| formula | space group | system | functional | volume [Å³/atom] | lab value |
|---|---|---|---|---|---|
| B33 ZrNi | - | - | DFT-r2SCAN | 16.5 | volume 16.65 Å³/atom (diffraction) |
| Pt2FeGa | P21 | - | DFT-r2SCAN | 14.7 | - |
| Ba3Al2Te6 | R-3c | - | DFT-HSE06 | 40.4 | - |
| Mn3Fe3SiBP | P-6 | - | DFT-r2SCAN | 11.0 | - |
| NbZnAl2 | I4/mmm | - | DFT-r2SCAN | 15.8 | - |
| Y7AlW8O32 | P1 | - | r2SCAN+U | 12.6 | - |
| Ir3Sn12H | P1 | spin-unpolarized | DFT-r2SCAN | 22.3 | - |
| Ag2HgSiO4 | Fmm2 | - | DFT-r2SCAN | 14.4 | - |
| SrCdHf2O6 | Pmc21 | - | DFT-r2SCAN | 13.0 | - |
| La4PdCu2Si3HCl | R3m | - | DFT-PBEsol | 20.2 | - |
| orthorhombic dysprosium aluminate | - | - | SCAN | 10.1 | - |
| silicon diselenide | P42/nmc | - | HSE06+D3 | 23.9 | SiSe2 (Ibam): volume 28.28 Å³/atom (diffraction) |